DFT results

monoclinic CoYCsF6 (P21/m) was studied in PBE+U, where its lattice constant a equals 6.985 Å, its lattice constant b equals 6.157 Å, its lattice constant c equals 7.730 Å and its β of the conventional cell equals 114.2 °. monoclinic ordered W0.8Mo0.2N (Cm) was studied in r2SCAN, where its lattice constant a equals 12.57 Å, its lattice constant b equals 2.859 Å, its lattice constant c equals 5.745 Å, its density equals 14.62 g/cm³, its mean distance to the nearest neighbour equals 2.168 Å and its β of the conventional cell equals 97.17 °. Within rev-vdW-DF2, Sn2FeNbO6 (Pmm2) (+1.6% uniaxial strain along [010]) is found to have a lattice constant a of 3.818 Å, a lattice constant b of 7.921 Å, a lattice constant c of 4.566 Å, a density of 5.798 g/cm³, a mean distance to the nearest neighbour of 1.966 Å and a shortest distance from Sn to its first shell of neighbours of 2.216 Å. Within PBE+D3(BJ), W4S7Se (P3m1) (at 1 GPa) is found to have a lattice constant a of 3.160 Å, a lattice constant c of 24.13 Å, a density of 8.266 g/cm³, a mean distance to the nearest neighbour of 2.415 Å, a shortest distance from S to its first shell of neighbours of 2.400 Å and a longest distance from S to its first shell of neighbours of 2.407 Å. MnP-type FeP was studied in PBEsol, where its lattice constant a equals 5.103 Å, its lattice constant b equals 3.008 Å, its lattice constant c equals 5.716 Å, its density equals 6.572 g/cm³ and its mean distance to the nearest neighbour equals 2.207 Å. As measured, FeP (Pnma) has a = 5.197, b = 3.099, c = 5.794 Å (orthorhombic MnP-type, 300 K, Pnma setting, diffraction, on the paper's own axes) and a density of 6.07 g/cm³ (MnP type, 298 K). Within PBEsol, trigonal AlGaIn2Sb4 (P3m1) is found to have a lattice constant a of 4.463 Å, a lattice constant c of 14.70 Å, a density of 5.325 g/cm³, a mean distance to the nearest neighbour of 2.715 Å, a shortest distance from Ga to its first shell of neighbours of 2.657 Å and a longest distance from Ga to its first shell of neighbours of 2.706 Å. monoclinic Sn2NiPdAg4 (Pm) ((001) biaxial strain, ε = +2%) was studied in PBEsol, where its lattice constant a equals 5.142 Å, its lattice constant b equals 4.675 Å, its lattice constant c equals 5.623 Å, its density equals 10.25 g/cm³, its mean distance to the nearest neighbour equals 2.763 Å and its shortest distance from Sn to its first shell of neighbours equals 2.710 Å. Within PBE, rhombohedral CrLaO3 is found to have a lattice constant a of 5.558 Å, a lattice constant c of 13.31 Å, a density of 6.686 g/cm³ and a mean distance to the nearest neighbour of 2.071 Å. Experiment gives it a = 5.53, c = 13.354 Å (diffraction). Experiment gives CrLaO3 (perovskite, Pnma) a density of 6.74 g/cm³.